Relaxed structures from a DFT study of Re on Cd's site in CdS (P63mc)

They can include metastable forms and reference structures, such as a clean host or a free molecule. Learned potentials proposed many of the starting structures, and made any amorphous part.

A periodic cell (Cd47ReS48, atomic moments summing to 4 μB), relaxed in r2SCAN+rVV10:
96
Lattice="0 0 13.4722 12.4308 7.1769 0 0 14.3539 0" pbc="T T T"
Re 12.413 9.557 0.031
S 0.005 2.392 2.459
S 4.142 2.391 2.522
S 2.067 5.974 2.527
S 6.219 5.982 2.531
S 10.361 5.983 2.525
S 0.002 9.572 2.53
S 4.143 9.572 2.531
S 8.294 9.564 2.53
S 10.367 13.149 2.518
S 2.071 13.168 2.529
S 6.219 13.154 2.53
S 8.291 16.741 2.527
Cd 2.07 1.207 3.358
Cd 0 4.773 3.357
Cd 4.145 4.783 3.356
Cd 2.071 8.37 3.358
Cd 6.216 8.375 3.363
Cd 10.371 8.373 3.354
Cd 0.002 11.966 3.359
Cd 4.141 11.967 3.361
Cd 8.294 11.959 3.356
Cd 6.215 15.549 3.356
Cd 10.364 15.539 3.353
Cd 8.292 19.136 3.358
S 2.07 1.202 5.894
S 0 4.78 5.893
S 4.144 4.784 5.896
S 2.071 8.374 5.898
S 6.215 8.377 5.903
S 10.363 8.374 5.891
S 0.001 11.965 5.9
S 4.14 11.966 5.901
S 8.289 11.961 5.897
S 10.361 15.546 5.894
S 6.214 15.55 5.896
S 8.291 19.139 5.899
Cd 4.144 2.393 6.734
Cd 2.072 5.981 6.727
Cd 6.218 5.981 6.728
Cd 10.361 5.984 6.735
Cd -0.001 9.57 6.729
Cd 4.142 9.573 6.733
Cd 8.292 9.569 6.732
Cd 12.429 9.569 6.733
Cd 2.07 13.164 6.735
Cd 6.216 13.157 6.729
Cd 10.361 13.155 6.731
Cd 8.289 16.744 6.725
S 4.141 2.392 9.276
S 2.07 5.982 9.269
S 6.219 5.984 9.267
S 10.361 5.988 9.276
S 0.002 9.573 9.268
S 4.143 9.575 9.272
S 8.293 9.565 9.273
S 12.429 9.571 9.266
S 2.073 13.17 9.275
S 6.218 13.155 9.268
S 10.365 13.154 9.273
S 8.29 16.745 9.265
Cd 2.064 1.208 10.111
Cd 0.006 4.78 10.105
Cd 4.146 4.788 10.096
Cd 2.072 8.376 10.102
Cd 6.216 8.376 10.101
Cd 10.367 8.379 10.112
Cd 0.003 11.966 10.099
Cd 4.142 11.968 10.104
Cd 8.29 11.959 10.099
Cd 6.218 15.548 10.098
Cd 10.362 15.55 10.097
Cd 8.289 19.137 10.097
S 4.132 4.778 12.632
S 8.288 4.784 12.637
S 2.061 8.354 12.64
S 6.217 8.374 12.64
S 8.287 11.95 12.634
S 4.125 11.972 12.642
S 6.198 15.545 12.636
S 10.361 15.529 12.636
S 12.428 19.142 12.636
S 1.98 1.244 12.662
S 10.429 8.412 12.658
S 12.426 11.854 12.658
Cd 4.115 2.384 13.455
Cd 2.046 5.952 13.463
Cd 6.207 5.975 13.464
Cd 10.36 5.993 13.459
Cd 4.132 9.57 13.463
Cd 8.301 9.558 13.467
Cd 6.215 13.149 13.463
Cd 10.373 13.126 13.452
Cd 2.054 13.185 13.466
Cd 8.285 16.735 13.459
Cd 12.427 16.746 13.463

A periodic cell (Cd47ReS48, charge +2, atomic moments summing to 0.8 μB), relaxed in r2SCAN+rVV10:
96
Lattice="0 0 13.4722 12.4308 7.1769 0 0 14.3539 0" pbc="T T T"
Cd 4.178 2.443 0.011
Cd 2.137 5.991 0.018
Cd 6.212 5.982 0.004
Cd 8.255 9.611 0.04
Cd 2.031 13.101 0.024
Cd 6.214 13.142 0.012
Cd 10.296 13.148 0.035
Cd 12.414 16.745 0.01
Cd 10.378 20.271 0.03
S 12.424 9.572 2.251
S 4.141 2.409 2.524
S 2.089 5.972 2.526
S 6.221 5.983 2.534
S 0 9.566 2.538
S 4.147 9.571 2.51
S 8.299 9.581 2.548
S 10.356 13.136 2.547
S 2.052 13.16 2.538
S 6.217 13.154 2.541
S 8.29 16.741 2.509
S 10.375 20.326 2.536
Cd 10.334 8.345 3.348
Cd 0.018 4.833 3.356
Cd 4.165 4.795 3.404
Cd 2.082 8.384 3.37
Cd 6.209 8.376 3.375
Cd 0.001 11.939 3.413
Cd 4.145 11.954 3.373
Cd 8.274 11.969 3.419
Cd 2.128 15.528 3.36
Cd 6.226 15.55 3.368
Cd 10.355 15.55 3.374
Cd 8.284 19.124 3.371
S 2.05 1.208 5.873
S 0.001 4.76 5.872
S 4.137 4.779 5.931
S 2.075 8.361 5.904
S 6.221 8.381 5.909
S 10.378 8.38 5.867
S 0 11.966 5.938
S 4.13 11.965 5.908
S 8.294 11.955 5.944
S 10.355 15.535 5.909
S 6.205 15.555 5.904
S 8.297 19.136 5.905
Cd 2.06 5.976 6.736
Cd 6.224 5.984 6.719
Cd 10.354 5.992 6.738
Cd -0.001 9.555 6.722
Cd 4.142 9.569 6.738
Cd 8.299 9.555 6.741
Cd 12.424 9.567 6.733
Cd 2.073 13.171 6.743
Cd 6.206 13.159 6.725
Cd 10.374 13.15 6.745
Cd 4.135 16.736 6.739
Cd 8.285 16.741 6.736
S 0.009 2.391 9.269
S 2.066 5.978 9.288
S 6.23 5.985 9.259
S 10.362 6 9.287
S 8.319 9.55 9.293
S 0.005 9.562 9.262
S 4.152 9.57 9.281
S 10.391 13.143 9.299
S 2.082 13.176 9.298
S 6.221 13.154 9.265
S 4.142 16.732 9.293
S 8.296 16.741 9.279
Cd 4.163 4.792 10.043
Cd 0.002 11.95 10.049
Cd 2.071 1.206 10.052
Cd 0.021 4.769 10.069
Cd 2.077 8.384 10.088
Cd 6.222 8.37 10.086
Cd 10.385 8.373 10.088
Cd 4.16 11.959 10.096
Cd 8.289 11.958 10.055
Cd 6.233 15.537 10.092
Cd 10.369 15.551 10.091
Cd 8.288 19.133 10.082
S 4.142 4.786 12.591
S 8.301 4.811 12.627
S 2.045 8.347 12.631
S 6.25 8.377 12.631
S 4.117 11.988 12.638
S 8.283 11.95 12.603
S 6.179 15.538 12.635
S 10.367 15.508 12.635
S 12.419 19.133 12.596
S 1.866 1.298 12.741
S 10.58 8.508 12.726
S 12.412 11.716 12.731
Cd 4.14 9.565 13.444
Cd 8.283 16.742 13.443
Re 0.015 2.392 13.45

A periodic cell (Cd23ReS24, charge +3, net moment 2 μB), relaxed in HSE06:
48
Lattice="8.2872 0 -6.7361 -4.1436 7.1769 -6.7361 4.1436 7.1769 6.7361" pbc="T T T"
Cd 1.986 8.303 -10.105
S 4.121 4.781 -7.582
S 2.069 8.378 -7.605
S 6.204 8.375 -7.609
Cd 4.048 2.464 -6.669
Cd 2.06 5.992 -6.716
Cd 6.09 6.032 -6.723
Cd 8.279 9.549 -6.714
Cd 4.139 9.571 -6.715
Cd 6.222 13.029 -6.719
S 8.29 2.389 -4.517
S 4.143 2.413 -4.16
S -2.081 5.969 -4.156
S 2.065 5.999 -4.18
S 6.206 5.986 -4.231
S 0.014 9.582 -4.224
S 4.149 9.576 -4.2
S 8.285 9.555 -4.178
S 6.225 13.152 -4.226
Cd 0.021 4.76 -3.506
Cd 4.138 4.824 -3.375
Cd 8.268 4.903 -3.373
Cd -1.953 8.334 -3.371
Cd 2.089 8.39 -3.365
Cd 6.204 8.377 -3.367
Cd 8.264 11.937 -3.371
Cd 0.043 11.952 -3.363
Cd 4.158 11.954 -3.363
S 8.283 4.78 -0.873
S 4.149 4.793 -0.849
S 2.042 8.34 -0.831
S 6.251 8.354 -0.832
S 0.001 11.942 -0.84
S 4.132 11.996 -0.829
S 1.817 1.331 -0.736
S 0.004 4.496 -0.743
S 10.592 8.517 -0.738
Cd 4.144 9.564 -0.089
Re -0.007 2.39 -0.016
Cd 4.241 2.466 0.02
Cd 6.222 5.976 0.021
Cd 2.188 6.019 0.069
Cd 2.047 13.027 0.073
S 4.147 9.567 2.477
S 2.095 5.97 2.577
S 6.235 5.982 2.557
Cd 2.088 8.393 3.234
Cd 6.194 8.373 3.231

A periodic cell (Cd23ReS24, charge -1, net moment 2 μB), relaxed in HSE06:
48
Lattice="8.2872 0 -6.7361 -4.1436 7.1769 -6.7361 4.1436 7.1769 6.7361" pbc="T T T"
Cd 4.152 4.807 -10.107
S 4.134 4.775 -7.566
S 6.21 8.349 -7.621
S 2.084 8.368 -7.62
Re 8.206 2.311 -6.866
Cd 6.261 5.931 -6.777
Cd 0.007 9.551 -6.752
Cd 8.263 9.568 -6.757
Cd -2.071 6.046 -6.712
Cd 2.066 5.986 -6.738
Cd 4.151 9.553 -6.735
S 8.299 2.385 -4.538
S 4.143 2.397 -4.174
S -2.039 5.989 -4.163
S 2.069 5.987 -4.189
S 6.226 5.987 -4.224
S 0.031 9.591 -4.202
S 4.155 9.585 -4.196
S 8.294 9.584 -4.207
S 6.231 13.176 -4.221
Cd 6.295 1.249 -3.442
Cd 8.295 4.713 -3.446
Cd 4.159 4.801 -3.365
Cd -2.108 8.435 -3.442
Cd 2.085 8.38 -3.352
Cd 6.23 8.369 -3.375
Cd 0.026 11.977 -3.357
Cd 4.168 11.987 -3.363
Cd 2.08 1.213 -3.28
Cd 0.018 4.775 -3.291
S 8.277 4.76 -0.885
S 4.134 4.781 -0.826
S 2.046 8.335 -0.815
S 6.19 8.356 -0.836
S 10.381 8.423 -0.79
S 0.013 11.977 -0.817
S 4.122 11.972 -0.824
S 1.942 1.318 -0.725
S 0.021 4.55 -0.741
Cd 2.03 5.925 0.027
Cd 6.213 5.957 0.003
Cd 10.336 5.982 -0.033
Cd 4.117 9.563 -0.002
Cd 8.248 9.561 0.023
S 4.163 9.576 2.542
S 2.087 6.001 2.572
S 6.237 6.013 2.552
Cd 2.08 8.399 3.381

A periodic cell (Cd23ReS24, charge +5), relaxed in HSE06 with forces of up to 0.14 eV/Å left:
48
Lattice="8.2872 0 -6.7361 -4.1436 7.1769 -6.7361 4.1436 7.1769 6.7361" pbc="T T T"
Cd 1.839 8.221 -10.039
S 4.142 4.786 -7.601
S 2.098 8.349 -7.596
S 6.209 8.422 -7.601
Re 8.286 2.393 -6.723
Cd 3.899 2.53 -6.662
Cd 2.088 5.984 -6.695
Cd 5.955 6.154 -6.666
Cd 4.136 9.571 -6.713
Cd 8.271 9.572 -6.694
Cd 0.271 9.706 -6.651
Cd 6.187 12.861 -6.666
S 8.305 2.385 -4.572
S 4.154 2.439 -4.185
S -2.102 5.97 -4.171
S 2.092 6.024 -4.171
S 6.196 5.992 -4.224
S 0.024 9.592 -4.21
S 4.142 9.577 -4.212
S 8.244 9.565 -4.168
S 6.227 13.145 -4.221
Cd 0.034 4.788 -3.709
Cd 4.139 4.835 -3.366
Cd 2.104 8.408 -3.35
Cd 6.169 8.383 -3.358
Cd 4.173 11.926 -3.352
Cd 8.258 11.936 -3.372
Cd 0.058 11.952 -3.351
Cd 8.262 5.055 -3.31
Cd -1.819 8.262 -3.308
S 4.145 4.779 -0.861
S 8.243 4.766 -0.866
S 6.222 8.323 -0.83
S 2.024 8.375 -0.823
S -0.008 11.958 -0.847
S 4.182 11.981 -0.825
S 1.748 1.385 -0.709
S -0.008 4.416 -0.703
S 10.671 8.552 -0.686
Cd 4.141 9.558 -0.096
Cd 6.209 5.962 0.041
Cd 2.312 6.11 0.091
Cd 2.075 12.857 0.095
S 4.14 9.56 2.49
S 2.108 5.94 2.566
S 6.251 5.945 2.566
Cd 6.218 8.348 3.018
Cd 2.045 8.378 3.029

A periodic cell (Cd23ReS24, charge +4, net moment 1 μB), relaxed in HSE06:
48
Lattice="8.2872 0 -6.7361 -4.1436 7.1769 -6.7361 4.1436 7.1769 6.7361" pbc="T T T"
Cd 1.956 8.271 -10.086
S 4.129 4.777 -7.581
S 2.074 8.365 -7.605
S 6.199 8.388 -7.587
Re 8.274 2.391 -6.731
Cd 2.067 5.99 -6.708
Cd 6.035 6.071 -6.683
Cd 4.125 9.566 -6.707
Cd 8.269 9.551 -6.687
Cd 0.163 9.674 -6.701
Cd 6.197 12.918 -6.679
Cd 3.982 2.493 -6.642
S 8.284 2.394 -4.539
S 2.079 6.015 -4.178
S 6.205 5.991 -4.212
S 0.011 9.584 -4.228
S 4.152 9.58 -4.199
S 8.28 9.552 -4.158
S 6.226 13.144 -4.217
S 4.16 2.428 -4.148
S -2.087 5.966 -4.148
Cd 0.04 4.771 -3.581
Cd 4.138 4.838 -3.365
Cd 2.098 8.402 -3.367
Cd 6.194 8.384 -3.351
Cd 0.044 11.946 -3.353
Cd 8.261 11.93 -3.362
Cd 8.272 4.966 -3.347
Cd -1.871 8.291 -3.315
Cd 4.163 11.943 -3.346
S 8.257 4.768 -0.87
S 4.144 4.797 -0.849
S 6.237 8.347 -0.817
S 2.026 8.366 -0.835
S -0.01 11.94 -0.839
S 4.143 11.996 -0.817
S 1.77 1.341 -0.677
S -0.046 4.446 -0.728
S 10.622 8.558 -0.728
Cd 4.136 9.569 -0.089
Cd 6.217 5.974 0.034
Cd 2.268 6.092 0.095
Cd 2.045 12.958 0.093
S 4.148 9.564 2.487
S 2.103 5.964 2.578
S 6.239 5.962 2.569
Cd 6.216 8.362 3.11
Cd 2.083 8.387 3.197

A periodic cell (Cd23ReS24, charge +1, net moment 2 μB), relaxed in HSE06:
48
Lattice="8.2872 0 -6.7361 -4.1436 7.1769 -6.7361 4.1436 7.1769 6.7361" pbc="T T T"
S 4.12 4.771 -7.565
S 2.067 8.376 -7.625
S 6.165 8.396 -7.639
Cd 6.248 13.148 -6.761
Cd 4.208 2.4 -6.69
Cd 2.058 5.984 -6.73
Cd 6.122 6.039 -6.721
Cd 8.258 9.525 -6.725
Cd 4.117 9.6 -6.727
S 8.267 2.461 -4.519
S 4.142 2.396 -4.154
S -2.07 5.977 -4.166
S 2.044 5.986 -4.185
S 6.19 6.013 -4.197
S 8.311 9.548 -4.181
S -0.008 9.568 -4.244
S 4.141 9.576 -4.197
S 6.233 13.161 -4.23
Cd 6.252 1.198 -3.434
Cd 4.129 4.81 -3.37
Cd 8.27 4.811 -3.418
Cd -2.095 8.4 -3.445
Cd 2.063 8.382 -3.372
Cd 0.016 11.943 -3.377
Cd 8.28 11.946 -3.367
Cd 4.161 11.975 -3.38
Cd 0.002 4.782 -3.329
Cd 6.218 8.396 -3.341
S 8.299 4.814 -0.877
S 1.924 1.136 -0.765
S 4.108 4.767 -0.83
S 2.053 8.335 -0.828
S 6.281 8.37 -0.803
S -0.005 11.913 -0.843
S 4.148 11.94 -0.841
S -0.09 4.659 -0.707
S 10.612 8.499 -0.745
Re 0.11 2.426 -0.104
Cd 4.131 2.37 -0.04
Cd 6.199 5.963 -0.011
Cd 4.158 9.538 -0.029
Cd 2.064 13.029 0.043
Cd 2.076 5.973 0.053
S 6.219 5.976 2.533
S 4.16 9.591 2.53
S 2.084 6 2.577
Cd 6.204 8.361 3.326
Cd 2.116 8.395 3.388

A periodic cell (Cd23ReS24, charge +1), relaxed in HSE06:
48
Lattice="8.2872 0 -6.7361 -4.1436 7.1769 -6.7361 4.1436 7.1769 6.7361" pbc="T T T"
S 4.122 4.777 -7.569
S 2.061 8.384 -7.609
S 6.202 8.355 -7.612
Cd 6.236 13.141 -6.753
Cd 4.155 2.408 -6.697
Cd 2.055 5.992 -6.733
Cd 6.18 5.973 -6.746
Cd 8.276 9.539 -6.73
Cd 4.14 9.571 -6.729
S 8.289 2.405 -4.448
S 4.139 2.394 -4.163
S -2.065 5.972 -4.167
S 2.057 5.986 -4.191
S 6.207 5.989 -4.22
S 0.008 9.575 -4.226
S 4.149 9.578 -4.198
S 8.301 9.555 -4.188
S 6.226 13.158 -4.224
Cd 6.229 1.19 -3.411
Cd 0.011 4.763 -3.365
Cd 4.136 4.805 -3.374
Cd 8.276 4.804 -3.411
Cd -2.06 8.383 -3.416
Cd 2.076 8.381 -3.369
Cd 6.218 8.378 -3.362
Cd 8.279 11.948 -3.37
Cd 0.019 11.953 -3.374
Cd 4.151 11.973 -3.375
S 8.302 4.787 -0.871
S 1.878 1.283 -0.761
S -0.003 4.57 -0.753
S 4.144 4.786 -0.837
S 2.058 8.331 -0.832
S 6.254 8.372 -0.826
S 10.542 8.482 -0.763
S 0.003 11.937 -0.836
S 4.117 11.988 -0.837
Re 0.002 2.389 -0.028
Cd 4.136 2.4 -0.022
Cd 2.091 5.958 0.037
Cd 6.223 5.972 -0.003
Cd 4.144 9.566 -0.049
Cd 2.042 13.132 0.036
S 6.221 5.994 2.542
S 4.151 9.578 2.495
S 2.082 5.992 2.569
Cd 2.104 8.399 3.355
Cd 6.192 8.379 3.352

A periodic cell (Cd23ReS24, net moment 1 μB), relaxed in HSE06:
48
Lattice="8.2872 0 -6.7361 -4.1436 7.1769 -6.7361 4.1436 7.1769 6.7361" pbc="T T T"
S 4.118 4.779 -7.582
S 2.061 8.383 -7.633
S 6.182 8.392 -7.639
Cd 2.054 5.989 -6.752
Cd 6.174 6.006 -6.768
Cd 4.203 2.389 -6.732
Cd 8.268 9.54 -6.749
Cd 4.126 9.59 -6.748
S 8.289 2.426 -4.512
S 4.136 2.392 -4.187
S -2.06 5.98 -4.184
S 2.049 5.982 -4.205
S 6.202 5.998 -4.225
S -0.001 9.572 -4.238
S 4.145 9.573 -4.211
S 8.312 9.559 -4.202
S 6.228 13.167 -4.239
Cd 6.265 1.224 -3.452
Cd -2.118 8.413 -3.454
Cd 4.138 4.8 -3.386
Cd 8.274 4.76 -3.435
Cd 2.065 8.377 -3.382
Cd 6.227 8.38 -3.375
Cd 0.012 11.954 -3.38
Cd 4.161 11.978 -3.393
Cd 8.284 11.961 -3.384
Cd -0.001 4.773 -3.329
S 8.303 4.806 -0.884
S 4.141 11.943 -0.855
S 1.935 1.179 -0.787
S 4.109 4.772 -0.842
S 2.057 8.33 -0.84
S 6.263 8.363 -0.835
S 10.574 8.505 -0.76
S 0 11.934 -0.845
S -0.063 4.64 -0.746
Re 0.077 2.411 -0.106
Cd 10.384 6.027 -0.053
Cd 4.11 2.365 -0.044
Cd 2.032 5.946 0.029
Cd 6.202 5.955 -0.028
Cd 4.153 9.538 -0.042
Cd 2.068 13.101 0.017
S 6.22 5.98 2.516
S 4.16 9.581 2.506
S 2.078 6.003 2.565
Cd 2.111 8.4 3.401
Cd 6.207 8.363 3.368

A periodic cell (Cd23ReS24, net moment 3 μB), relaxed in HSE06:
48
Lattice="8.2872 0 -6.7361 -4.1436 7.1769 -6.7361 4.1436 7.1769 6.7361" pbc="T T T"
Cd 6.12 8.438 -10.231
S 6.191 8.366 -7.669
S 4.179 4.757 -7.581
S 2.052 8.356 -7.6
Cd -2.095 6.009 -6.754
Cd 2.097 5.956 -6.765
Cd 6.272 5.964 -6.787
Cd 4.132 9.541 -6.751
Cd 4.207 2.363 -6.717
Cd 8.26 9.538 -6.747
Cd 6.203 13.083 -6.744
S 8.141 2.457 -4.445
S -0.034 9.58 -4.266
S 4.133 2.412 -4.185
S -2.053 5.999 -4.202
S 2.074 5.993 -4.222
S 6.217 6.022 -4.244
S 8.316 9.543 -4.197
S 4.139 9.57 -4.216
S 6.224 13.125 -4.206
Cd 6.205 1.175 -3.405
Cd 4.162 4.821 -3.395
Cd 8.277 4.79 -3.432
Cd 2.039 8.389 -3.41
Cd 6.219 8.39 -3.361
Cd 8.312 11.947 -3.386
Cd 0.005 11.953 -3.382
Cd 4.144 11.958 -3.365
Cd 0.03 4.797 -3.332
Cd 10.387 8.371 -3.282
S 1.96 1.245 -0.877
S 4.156 4.805 -0.857
S 8.276 4.756 -0.883
S 2.061 8.379 -0.867
S 0.088 4.676 -0.757
S 6.239 8.387 -0.82
S 0.006 11.933 -0.843
S 4.132 11.975 -0.832
S 10.504 8.352 -0.711
Re 0.016 2.385 -0.064
Cd 4.106 2.398 -0.084
Cd 2.115 6.014 0.014
Cd 6.23 5.979 -0.015
Cd 4.133 9.573 -0.015
S 6.221 5.979 2.524
S 4.121 9.59 2.528
S 2.084 6.002 2.551
Cd 6.201 8.383 3.304

A periodic cell (Cd23ReS24, net moment 5 μB), relaxed in HSE06:
48
Lattice="8.2872 0 -6.7361 -4.1436 7.1769 -6.7361 4.1436 7.1769 6.7361" pbc="T T T"
S 4.155 4.77 -7.587
S 2.061 8.367 -7.596
S 6.213 8.368 -7.606
Cd 2.082 5.968 -6.766
Cd 6.233 5.972 -6.775
Cd 4.137 9.555 -6.758
Cd 6.218 13.134 -6.762
S 8.268 2.404 -4.288
S 4.148 2.4 -4.204
S -2.064 5.994 -4.212
S 2.075 5.987 -4.227
S 6.229 5.993 -4.231
S -0.006 9.574 -4.241
S 4.14 9.576 -4.22
S 8.293 9.563 -4.209
S 6.221 13.152 -4.224
Cd 6.22 1.187 -3.398
Cd 0.01 4.795 -3.381
Cd 4.158 4.805 -3.399
Cd 8.29 4.786 -3.403
Cd -2.092 8.399 -3.415
Cd 2.057 8.381 -3.399
Cd 6.213 8.382 -3.373
Cd 4.146 11.966 -3.381
Cd 8.301 11.959 -3.391
S 4.151 4.785 -0.861
S 8.283 4.776 -0.861
S 2.063 8.361 -0.856
S 0.007 11.95 -0.852
S 2.009 1.22 -0.842
S 0.011 4.727 -0.834
S 6.221 8.374 -0.837
S 10.408 8.384 -0.811
S 4.137 11.962 -0.844
Cd 4.122 2.389 -0.051
Re 0.001 2.393 -0.026
Cd 2.081 5.972 -0.013
Cd 6.221 5.976 -0.015
Cd -0.007 9.553 -0.012
Cd 4.132 9.565 -0.017
Cd 8.307 9.559 -0.004
Cd 2.064 13.169 -0.015
S 2.076 5.992 2.521
S 6.217 5.989 2.526
S 4.134 9.578 2.518
Cd 4.146 4.781 3.347
Cd 6.206 8.385 3.341
Cd 2.079 8.376 3.382

A periodic cell (Cd23ReS24, charge +2, net moment 3 μB), relaxed in HSE06 with forces of up to 0.10 eV/Å left:
48
Lattice="8.2872 0 -6.7361 -4.1436 7.1769 -6.7361 4.1436 7.1769 6.7361" pbc="T T T"
S 4.12 4.782 -7.574
S 2.058 8.377 -7.621
S 6.173 8.407 -7.635
Cd 6.248 13.085 -6.756
Cd 4.153 2.432 -6.698
Cd 2.054 5.985 -6.718
Cd 6.092 6.065 -6.724
Cd 8.27 9.527 -6.717
Cd 4.114 9.595 -6.721
S 8.303 2.471 -4.527
S 4.149 2.405 -4.171
S -2.07 5.966 -4.161
S 2.045 5.992 -4.176
S 6.182 6.012 -4.213
S 0.003 9.569 -4.247
S 4.144 9.578 -4.199
S 8.303 9.55 -4.173
S 6.236 13.167 -4.24
Cd 6.193 1.17 -3.408
Cd 0.009 4.773 -3.374
Cd 4.126 4.818 -3.372
Cd 8.255 4.878 -3.398
Cd -2.026 8.365 -3.422
Cd 2.075 8.388 -3.363
Cd 0.035 11.939 -3.371
Cd 8.272 11.945 -3.37
Cd 4.166 11.968 -3.376
Cd 6.208 8.394 -3.346
S 8.289 4.804 -0.879
S 1.854 1.162 -0.757
S 4.111 4.768 -0.838
S 2.059 8.339 -0.821
S 6.279 8.358 -0.811
S 0.007 11.91 -0.843
S 4.151 11.951 -0.839
S -0.083 4.634 -0.678
S 10.627 8.482 -0.749
Re 0.054 2.423 -0.066
Cd 4.146 2.393 -0.027
Cd 6.199 5.959 0
Cd 4.165 9.543 -0.042
Cd 2.115 5.992 0.064
Cd 2.069 13.011 0.054
S 6.229 5.972 2.538
S 4.172 9.585 2.524
S 2.093 5.986 2.583
Cd 2.115 8.396 3.298
Cd 6.214 8.352 3.296

A periodic cell (Cd23ReS24, charge +2, net moment 1 μB), relaxed in HSE06 with forces of up to 0.13 eV/Å left:
48
Lattice="8.2872 0 -6.7361 -4.1436 7.1769 -6.7361 4.1436 7.1769 6.7361" pbc="T T T"
S 4.115 4.77 -7.574
S 2.055 8.377 -7.609
S 6.201 8.362 -7.613
Cd 4.112 2.431 -6.682
Cd 2.051 5.988 -6.722
Cd 6.136 5.995 -6.74
Cd 8.272 9.541 -6.722
Cd 4.132 9.573 -6.729
Cd 6.23 13.094 -6.739
S 8.283 2.378 -4.487
S 4.145 2.403 -4.162
S -2.068 5.973 -4.15
S 2.054 5.999 -4.181
S 6.206 5.986 -4.226
S 0.015 9.572 -4.233
S 4.152 9.578 -4.205
S 8.294 9.553 -4.184
S 6.226 13.155 -4.226
Cd 6.189 1.163 -3.398
Cd 0.017 4.761 -3.42
Cd 4.132 4.816 -3.376
Cd 8.276 4.854 -3.403
Cd -2.006 8.368 -3.396
Cd 2.088 8.39 -3.359
Cd 6.211 8.381 -3.363
Cd 0.029 11.947 -3.372
Cd 8.272 11.941 -3.37
Cd 4.157 11.964 -3.369
S 8.294 4.783 -0.881
S 4.152 4.785 -0.846
S 2.05 8.331 -0.822
S 6.256 8.362 -0.827
S 10.581 8.499 -0.765
S -0.001 11.939 -0.841
S 4.117 11.992 -0.831
S 1.832 1.3 -0.738
S -0.003 4.544 -0.732
Cd 4.15 9.563 -0.063
Re -0.002 2.402 -0.029
Cd 4.177 2.425 -0.011
Cd 2.136 5.977 0.046
Cd 6.224 5.97 0.01
Cd 2.039 13.09 0.059
S 4.157 9.577 2.487
S 2.091 5.989 2.567
S 6.227 5.994 2.555
Cd 2.103 8.407 3.304
Cd 6.199 8.381 3.307

A periodic cell (Cd23ReS24, charge +4, net moment 1 μB), relaxed in DD-RSH-CAM:
48
Lattice="8.2872 0 -6.7361 -4.1436 7.1769 -6.7361 4.1436 7.1769 6.7361" pbc="T T T"
Cd 1.962 8.275 -10.09
S 4.13 4.775 -7.581
S 2.075 8.365 -7.606
S 6.197 8.389 -7.587
Re 8.274 2.391 -6.732
Cd 2.07 5.99 -6.709
Cd 6.039 6.069 -6.687
Cd 4.125 9.566 -6.704
Cd 8.268 9.553 -6.687
Cd 0.158 9.671 -6.707
Cd 6.197 12.928 -6.683
Cd 3.988 2.49 -6.641
S 8.287 2.395 -4.548
S 2.078 6.016 -4.177
S 6.207 5.99 -4.215
S 8.281 9.55 -4.157
S 0.009 9.583 -4.232
S 4.152 9.58 -4.195
S 6.226 13.146 -4.219
S 4.161 2.429 -4.145
S -2.088 5.967 -4.145
Cd 0.039 4.77 -3.578
Cd 4.138 4.84 -3.366
Cd 2.096 8.404 -3.366
Cd 0.045 11.945 -3.354
Cd 8.26 11.929 -3.363
Cd 8.272 4.96 -3.349
Cd -1.878 8.296 -3.318
Cd 6.194 8.382 -3.349
Cd 4.164 11.945 -3.344
S 8.258 4.767 -0.871
S 4.143 4.798 -0.85
S 6.239 8.345 -0.814
S 2.023 8.364 -0.833
S -0.01 11.941 -0.838
S 4.142 11.998 -0.814
S 1.763 1.341 -0.675
S -0.046 4.44 -0.724
S 10.63 8.56 -0.727
Cd 4.136 9.568 -0.09
Cd 6.217 5.972 0.035
Cd 2.26 6.085 0.093
Cd 2.044 12.963 0.093
S 4.148 9.564 2.486
S 2.103 5.962 2.579
S 6.24 5.963 2.572
Cd 6.216 8.364 3.119
Cd 2.084 8.386 3.198

A periodic cell (Cd23ReS24, charge +3, net moment 2 μB), relaxed in DD-RSH-CAM:
48
Lattice="8.2872 0 -6.7361 -4.1436 7.1769 -6.7361 4.1436 7.1769 6.7361" pbc="T T T"
Cd 1.989 8.304 -10.108
S 4.12 4.78 -7.581
S 2.07 8.379 -7.607
S 6.203 8.375 -7.61
Cd 4.052 2.464 -6.668
Cd 2.061 5.993 -6.716
Cd 6.093 6.03 -6.726
Cd 8.278 9.549 -6.714
Cd 4.139 9.571 -6.713
Cd 6.223 13.033 -6.722
S 8.29 2.389 -4.522
S 4.143 2.413 -4.157
S -2.081 5.969 -4.153
S 2.063 6 -4.179
S 6.207 5.986 -4.233
S 0.014 9.582 -4.226
S 4.149 9.576 -4.197
S 8.285 9.553 -4.177
S 6.225 13.153 -4.228
Cd 0.02 4.758 -3.504
Cd 4.138 4.826 -3.375
Cd 8.267 4.899 -3.376
Cd -1.955 8.336 -3.374
Cd 2.087 8.39 -3.364
Cd 6.204 8.375 -3.365
Cd 8.263 11.936 -3.371
Cd 0.044 11.952 -3.364
Cd 4.159 11.955 -3.362
S 8.284 4.779 -0.875
S 4.149 4.794 -0.849
S 2.04 8.338 -0.828
S 6.254 8.353 -0.83
S 0.001 11.942 -0.839
S 4.131 11.998 -0.827
S 1.813 1.333 -0.735
S 0.004 4.492 -0.742
S 10.596 8.52 -0.737
Cd 4.144 9.564 -0.091
Re -0.007 2.39 -0.016
Cd 4.238 2.465 0.017
Cd 6.223 5.974 0.021
Cd 2.185 6.015 0.07
Cd 2.045 13.032 0.074
S 4.147 9.566 2.475
S 2.095 5.97 2.579
S 6.236 5.982 2.559
Cd 2.09 8.393 3.236
Cd 6.193 8.374 3.232
